Crystal, Symmetry, Case, Method, Result, expt.
Ba3CoGe5O14, P321, -, PBE+U, largest single-site spin moment (m_max) 2.740 μ_B, -
KMn3F7, Imma, -, PBE+U, largest single-site spin moment (m_max) 4.680 μ_B, -
beta-LiVAsO5, -, +1.5% uniaxial strain along [100], GGA-PBE, largest single-site spin moment (m_max) 0.957 μ_B; strain energy per atom 0.248 meV atom⁻¹; uniaxial stress σ (positive in tension) 0.690 GPa, -
VCrCl6, -, "atomically thin sheet, +1.5% biaxial strain in its plane", GGA-PBEsol, "largest single-site spin moment (m_max) 2.871 μ_B; strain energy per atom 1.871 meV atom⁻¹; average in-plane stress σ2D (+ tensile, − compressive) 0.621 N/m", -
NiGa2S4, C2/m, -, LDA, largest single-site spin moment (m_max) 0.831 μ_B, -
Ba2MnNbO6, I4/mmm, -, r²SCAN, largest single-site spin moment (m_max) 3.680 μ_B, -
RbNiCl3, P6_3/mmc, -3% biaxial strain in the (0001) plane, GGA-PBEsol, largest single-site spin moment (m_max) 1.407 μ_B; strain energy per atom 7.629 meV atom⁻¹; mean in-plane normal stress in the tension-positive convention -1.699 GPa, "unstrained RbNiCl3 (P63/mmc): ordered moment 1.3 μB (for Ni, neutron diffraction)"
Mn2SeTe, C222, +2% uniaxial strain along [001], GGA-PBE, largest single-site spin moment (m_max) 3.906 μ_B, -
CrOCl, -, atomically thin sheet, HSE, largest single-site spin moment (m_max) 2.916 μ_B, -
Mg3MnCr8O16, Cm, -, PBE+U, largest single-site spin moment (m_max) 4.560 μ_B, -
CaNiB3O7, Cmme, -, r²SCAN, largest single-site spin moment (m_max) 0.950 μ_B, -
Li3Co2VO6, C2/m, -3% uniaxial strain along [010], GGA-PBEsol, largest single-site spin moment (m_max) 1.511 μ_B; strain energy per atom 7.584 meV atom⁻¹; uniaxial stress σ (positive in tension) -9.678 GPa, -